Computed values

trigonal Bi<sub>2</sub>SbS<sub>3</sub> [P-3m1] (at 0.5 GPa) was studied in PBE, where its cell volume per atom equals 24.9 A^3/atom.
Within MACE-MPA-0+D3(BJ) (machine-learned potential), monoclinic GeC<sub>2</sub>O<sub>6</sub> [C2] is found to have a Hill-averaged shear modulus G<sub>H</sub> of 71.80 GPa, a Young's modulus (Voigt–Reuss–Hill average) of 178.9 GPa, a polycrystalline Poisson's ratio ν (Hill average) of 0.246, a longitudinal sound velocity v<sub>l</sub> (polycrystalline) of 7.523 km/s, a v<sub>t</sub> (polycrystal) of 4.367 km/s and a Debye temperature from elastic constants of 682.6 K.
Within WC, InGaAl2N4 [Pm] (+1% biaxial strain in the (001) plane) is found to have a calculated min. direct gap of 1.586 eV.
orthorhombic Mn<sub>2</sub>FeNi<sub>9</sub> [Cmmm] was studied in vdW-DF-cx, where its magnetic moment equals 1.19 μB/atom.
Au [Fm-3m] (at 5 GPa) was studied in PBEsol, where its lattice parameter a equals 4.046 Å, its D<sub>calc</sub> equals 19.75 g/cm3, its mean nearest-neighbour (NN) spacing equals 2.861 Å, its smallest first-neighbour distance of gold equals 2.861 Å, its distance from gold to the furthest atom in its first coordination sphere equals 2.861 Å and its volumetric change equals -2.594 %. Experimentally, Au (ccp, Fm-3m) at ambient pressure has a density of 19.32 g/cm³ (293 K). Experimentally, Au (fcc, Fm-3m) at ambient pressure has a = 4.078 Å (298 K).
Co2YSi2 [I4/mmm] (on the lattice of Co2HfSi2) was studied in PBE, where its mean nearest-neighbour (NN) spacing equals 2.351 Å and its average distance from the Y site to its 16 nearest neighbors equals 2.969 Å.
monoclinic Cd<sub>3</sub>Hg<sub>2</sub>S<sub>2</sub>Te<sub>3</sub> [Cm] was studied in PET-OMat-S (machine-learned potential), where its formation energy from the elements equals -0.34 eV per atom.
Within PET-OMAD-S (machine-learned potential), rhombohedral AlBPSb [R3m] is found to have a cell volume per atom of 19.2 A^3/atom.
Within r2SCAN, B2 PdBe is found to have a formation energy from the elements of -0.58 eV per atom.
Within PBE, In6N5Sb [Cm] (remark: doubtful) is found to have a density of electronic states g(E) within roughly 0.4 eV on either side of the Fermi level of 0.103 states/eV per atom.
Within rev-vdW-DF2, h-BN [P6<sub>3</sub>/mmc] (+1.5% shear strain between [11-20] and [1-100]) (remark: doubtful) is found to have a hole effective mass m<sub>h</sub>* harmonically averaged over directions of 0.957 m_e.
Within PBE, AgCuAl [Imm2] (+3% uniaxial strain along [001]) is found to have a lattice parameter a of 3.122 Å, a b-axis length of 3.122 Å, a lattice parameter c of 9.150 Å, a D<sub>calc</sub> of 7.387 g/cm3, a mean nearest-neighbour (NN) spacing of 2.619 Å and a smallest first-neighbour distance of copper of 2.554 Å.
Within r2SCAN, SrMnSbF [P4/nmm] (-0.75% biaxial strain in the (001) plane) is found to have a cell volume per atom of 22.0 A^3/atom.
Within PBE, MgAl<sub>2</sub>O<sub>4</sub> spinel (-1% biaxial strain in the (001) plane) is found to have a calculated E<sub>gap</sub> of 5.45 eV.
trigonal Ti<sub>4</sub>In<sub>2</sub>CO [P-3m1] (-1% biaxial strain in the (0001) plane) was studied in PBEsol, where its ε<sub>zz</sub> (z normal to the (0001) plane) equals 0.751 %.
Within PBE, tetragonal ScPb<sub>2</sub>NbO<sub>6</sub> [P4/mmm] (remark: doubtful) is found to have a hole effective mass m<sub>h</sub>* harmonically averaged over directions of 0.439 m_e.
Within r2SCAN, tetragonal Sr<sub>2</sub>IrO<sub>4</sub> [I4/mmm] (at 3 GPa) is found to have a density of electronic states g(E) within roughly 0.2 eV on either side of the Fermi level of 0.494 states/eV per atom.
rhombohedral In<sub>2</sub>S<sub>3</sub> [R-3m] (-0.75% biaxial strain in the (0001) plane) was studied in PET-OMat-S+D3(BJ) (machine-learned potential), where its cell volume per atom equals 21.9 A^3/atom. Experimentally, unstrained In2S3 (R-3c) has a volume of 21.83 Å³/atom (diffraction).
orthorhombic Zn<sub>4</sub>S<sub>3</sub>Se [Cmmm] was studied in PBEsol, where its calculated E<sub>gap</sub> equals 0.00 eV.
trigonal GaAl<sub>2</sub>Sb<sub>3</sub> [P3m1] was studied in SevenNet-0+D3(BJ) (machine-learned potential) (remark: without LO-TO splitting), where its highest phonon wavenumber at q = 0 (without LO–TO splitting) equals 291 cm-1.
Within LDA, trigonal SnMoSeTe<sub>3</sub> [P3m1] is found to have a density of electronic states g(E) within roughly 0.2 eV on either side of the Fermi level of 0.342 states/eV per atom.
cubic SnSi<sub>3</sub>C<sub>4</sub> [P-43m] (-1% uniaxial strain along [111]) was studied in PBEsol, where its wavenumber of the lowest-lying optical phonon at the Brillouin zone centre (negative if imaginary) equals 217.3 cm-1.
AlNaCs2Cl6 [No. 225] was studied in PET-OMat-S+D3(BJ) (machine-learned potential), where its bulk modulus K equals 24 GPa.
WMoS2Se2 [Pm] (-3% biaxial strain in the (001) plane) was studied in PBE+D3(BJ), where its lattice parameter a equals 5.408 Å, its b-axis length equals 3.122 Å, its lattice parameter c equals 6.513 Å, its D<sub>calc</sub> equals 7.885 g/cm3, its mean nearest-neighbour (NN) spacing equals 2.428 Å and its smallest first-neighbour distance of tungsten equals 2.384 Å.
tetragonal BiInO<sub>2</sub>Te [I4mm] was studied in PBE, where its density of electronic states g(E) within roughly 0.2 eV on either side of the Fermi level equals 0.180 states/eV per atom.
Within PBE, ZnPbPSb [Pmm2] is found to have a D<sub>calc</sub> of 6.074 g/cm3, a mean nearest-neighbour (NN) spacing of 2.560 Å, a lattice parameter a of 4.331 Å, a b-axis length of 4.372 Å, a lattice parameter c of 6.141 Å and an average distance from the Pb site to its 4 nearest neighbors of 2.800 Å.
A sheet of BiSbSe<sub>3</sub> was studied in PBE (remark: doubtful), where its electron affinity equals 4.96 eV.
Within LDA, AlN (on the lattice of GaN) is found to have a wavenumber of the lowest-lying optical phonon at the Brillouin zone centre (negative if imaginary) of 236.8 cm-1.
Zr3N2O3 [Cmc21] (-1.5% biaxial strain in the (001) plane) was studied in PBE, where its hole effective mass m<sub>h</sub>* harmonically averaged over directions equals 1.667 m_e, its E(ε) − E(0) equals 7.589 meV atom⁻¹ and its half-trace of the in-plane stress tensor (compression negative) equals -5.428 GPa.
tetragonal Cd<sub>2</sub>ZnTe<sub>3</sub> [I-4m2] (-1% biaxial strain in the (001) plane) was studied in PBE, where its ε<sub>zz</sub> (z normal to the (001) plane) equals 1.200 %.
Within rSCAN, a sheet of PbGeAs2 (remark: doubtful) is found to have an ionization potential of 4.23 eV.
monoclinic Ga<sub>3</sub>Al<sub>3</sub>As<sub>5</sub>Sb [Cm] was studied in r2SCAN, where its formation energy from the elements equals -0.47 eV per atom.